Simulation summary

LaNiLi [P-62m], -1.2% uniaxial strain along [0001] | PBE | lattice constant a: 7.324 Å | lattice constant c: 4.016 Å | density: 5.463 g/cm³ | mean distance to the nearest neighbour: 2.800 Å | shortest distance from La to its first shell of neighbours: 2.986 Å | longest distance from La to its first shell of neighbours: 3.324 Å
PdPt [P4/mmm], with the lattice vectors of PtAu | r2SCAN | density of states within about 0.2 eV of the Fermi level: 2.075 states/eV per atom
MgAs2O6 [P4_2/mnm] | HSEsol | calculated smallest direct gap: 2.392 eV
CuO [P6_3/mmc] | TPSS | calculated band gap: 0.00 eV
Ni2FeMn [Pmm2] | MEAM (force field) | volume: 11.6 Å³/atom
rock-salt YSe [Fm-3m], at 4 GPa | PBEsol | density of states within about 0.2 eV of the Fermi level: 0.468 states/eV per atom | mean Fermi velocity: 8.894 10⁵ m/s
MoW2TaS8 [Pmm2] | PBE+D3(BJ) | volume: 17.6 Å³/atom
Ba2LaRuO6 [P-1], -1% uniaxial strain along [100] | WC | largest spin moment on one atom: 1.859 μB; vs observed: unstrained Ba2LaRuO6 (P-1): ordered moment 1.96 μB (powder, for Ru, neutron diffraction)
Al6Cu2Rh [I4/mmm], 3 GPa | PBE | density of states within about 0.2 eV of the Fermi level: 0.331 states/eV per atom
YCo5 [P6/mmm], -1.5% biaxial strain in the (0001) plane | LDA | density of states within about 0.2 eV of the Fermi level: 1.729 states/eV per atom | spin polarisation near the Fermi level: -61.62 % | largest spin moment on one atom: 1.386 μB; vs observed: unstrained YCo5 (CaCu5 type, P6/mmm): ordered moment 1.72 μB (for Co, 3g site, neutron diffraction)
InAu3 [Pm-3m] | PBEsol+SOC (remark: doubtful) | mean Fermi velocity: 11.19 10⁵ m/s
VWN2Se2 [P4/mmm], +3% biaxial strain in the (001) plane, other dimensions held | PBE+D3(BJ) | mean distance to the nearest neighbour: 2.248 Å | shortest distance from Se to its first shell of neighbours: 2.594 Å | longest distance from Se to its first shell of neighbours: 2.935 Å
Al3GaZn2O8 [R-3m] | PBEsol (remark: doubtful) | hole mass (harmonic mean over directions): 0.822 m_e
GdNaSSe [R3m] | PBEsol | volume: 24.0 Å³/atom
CdZnSi2O6 [Cm], ε_biax = +0.75% in the (010) plane | PBEsol | longest distance from Zn to its first shell of neighbours: 1.990 Å | strain normal to the (010) plane: -0.461 %
GeSi2O6 [C222], under biaxial strain of +2% in the (100) plane, other dimensions fixed | PBEsol | mean in-plane stress, positive in tension: 4.931 GPa